DFT results

Task: estimate the GGA-PBEsol result for Ge4 Hf1 O8 Sn1 (space group P2/m).
Answer: electron effective mass m* 0.59 m_0

Task: estimate the PBEsol+D3 result for Ge2SnSiO8 (space group Immm) (remark: doubtful: it includes the strain energy of another functional's geometry).
Answer: formation energy per atom -1.9 eV per atom

Task: estimate the GGA-PBEsol result for a sheet of Hf3S5Se.
Answer: CBM depth below vacuum 5.2 eV

Task: estimate the PET-OMAD-S (machine-learned potential) result for Ge5 S1 Se2 Te2 (space group Cm).
Answer: volume 23 Å3/atom

When ZnTe (P63mc) is measured, the band gap is 2.3 eV (nanostructure, micro-photoluminescence of single nanowires at room temperature).
Q: What does PBE0@PBE give for hexagonal ZnTe (space group P63mc)?
A: The calculated bandgap energy is 3.0 eV.

In experiments on unstrained Ga1 In1 S3 (P61), the band gap is 2.73 eV (imaging spectroscopic ellipsometry).
Task: estimate the r²SCAN result for Ga1 In1 S3 (space group C2/m) ((001) biaxial strain, ε = +1%).
Answer: calculated bandgap energy 1.2 eV

As measured, WMoS2Se2 (alloy, P63/mmc) has an optical gap of 1.74 eV (nanostructure, UV-Vis absorbance).
Q: What does PBE+D3(BJ) give for WMoS2Se2 (space group P3m1) (-1% biaxial strain in the (0001) plane)?
A: The calculated bandgap energy is 0.4 eV.

Task: estimate the PBE+U result for F8 Lu1 Ni2 (space group I-42m).
Answer: formation energy per atom -2.9 eV per atom

Q: What does GGA-PBEsol give for Hf1 O8 Ti3 (space group Cmmm)?
A: The volume is 10 Å3/atom.

Measurements on TaNi2 (I4/mmm) at ambient pressure find a = 3.154, c = 7.905 Å (diffraction).
Task: estimate the GGA-PBE result for MoSi2-type TaNi2 (under 9 GPa).
Answer: lattice parameter a 3.130 Å, c 7.809 Å, theoretical density 12.95 g cm⁻³, average nearest-neighbor distance 2.566 Å, smallest first-neighbour distance of nickel 2.564 Å and longest Ni–X distance (X = first-shell neighbor) 2.610 Å

Task: estimate the r²SCAN result for a free-standing 2D crystal of Ge1 I2.
Answer: CBM depth below vacuum 3.7 eV

Q: What does LDA give for WMoTe4 (space group P-6m2)?
A: The electron effective mass m* is 0.41 m_0.

Q: What does GGA-PBE give for Br1 C1 Cu1 Sr2 (space group P4/mmm)?
A: The density of states within about 0.2 eV of the Fermi energy is 0.303 states/eV per atom.

Task: estimate the GGA-PBEsol result for Al1 In3 O6 (space group Cm).
Answer: calculated E_g^dir 1.234 eV

Q: What does PBE+D3(BJ) give for S3 Se5 Sn4 (space group Cm)?
A: The calculated bandgap energy is 0.5 eV.

Q: What does optB88-vdW give for Re1 S1 Se1 (space group R3m)?
A: The density of states within about 0.2 eV of the Fermi energy is 0.972 states/eV per atom, the avg. Fermi velocity v_F is 2.426 10⁵ m/s, the G_VRH is 18.11 GPa, the E_VRH is 47.16 GPa, the elastic stiffness coefficient c11 is 74.92 GPa and the elastic stiffness coefficient c12 is 13.87 GPa.

Q: What does GGA-PBE give for VO2(B) (space group C2/m) (at 3 GPa)?
A: The magnetization M is 0.3 μ_B/atom.

Task: estimate the HSE result for S7 Se1 V1 W3 (space group P3m1).
Answer: magnetization M 0.1 μ_B/atom

Task: estimate the GGA-PBE result for Ga3 Pt1 Y1 (space group I-4m2).
Answer: formation energy per atom -0.7 eV per atom

Task: estimate the GGA-PBEsol result for hexagonal close-packed Re ((0001) biaxial strain, ε = +1.5%).
Answer: perpendicular strain ε_⊥ along the (0001) normal -1.111 %

Task: estimate the GGA-PBE result for delafossite CuTaN2 (space group R-3m) (+0.8% biaxial strain in the (10-10) plane).
Answer: m_h* (harmonic average over directions) 0.342 m_0, strain energy 1.986 meV per atom and mean in-plane stress (negative in compression) 3.665 GPa

Task: estimate the HSE result for As1 H18 Na3 P2 (space group P-3m1) ((10-10) biaxial strain, ε_∥ = +1.5%, ε_⊥ = 0).
Answer: calculated bandgap energy 0.9 eV

Q: What does GGA-PBEsol give for C2 Si1 Ti1 (space group P63mc)?
A: The formation energy per atom is -0.1 eV per atom.

Task: estimate the LAK result for Zr2SSe3 (space group C2) (remark: doubtful: it includes the strain energy of another functional's geometry).
Answer: formation energy per atom -1.3 eV per atom

Experimentally, unstrained Ge1 N2 Zn1 (Pna21) has a band gap of 3.2 eV (powder, diffuse reflectance at room temperature).
Q: What does GGA-PBE give for Ge1 N2 Zn1 (space group R3m) ((0001) biaxial strain, ε = +0.8%)?
A: The calculated bandgap energy is 0.0 eV.

Q: What does PBE+U give for Ga6 Gd4 Ni1 Si6 (space group Im-3m)?
A: The lattice parameter a is 8.536 Å.

Task: estimate the r²SCAN result for Sn3Si (space group R3m) (remark: doubtful).
Answer: density of states within about 0.2 eV of the Fermi energy 0.036 states/eV per atom

Q: What does GGA-PBE give for As5 Ga6 P1 (space group P3m1)?
A: The lattice parameter a is 4.022 Å, the c is 19.89 Å, the theoretical density is 4.909 g cm⁻³ and the average nearest-neighbor distance is 2.459 Å.

Measurements on Sc2Se3 (Sc2S3 type, orthorhombic, Fddd) find a density of 4.55 g/cm³ (298 K).
Q: What does PBE+D3(BJ) give for Sc2Se3 (space group R-3m)?
A: The theoretical density is 4.663 g cm⁻³, the average nearest-neighbor distance is 2.641 Å, the lattice parameter a is 3.821 Å, the c is 27.62 Å and the ⟨d⟩ from the Sc site to its 6 NNs is 2.709 Å.

Task: estimate the GGA-PBEsol result for C1 O2 (space group P6222) (remark: doubtful).
Answer: m_h* (harmonic average over directions) 1.743 m_0

Q: What does optB88-vdW give for GaAlAs2 (space group P-3m1)?
A: The lowest optical phonon frequency at Γ (imaginary shown as negative) is 63.56 cm^-1.

Q: What does LDA give for CdI2-type HfS2 ((0001) biaxial strain, ε = -1.5%)?
A: The volume is 20 Å3/atom.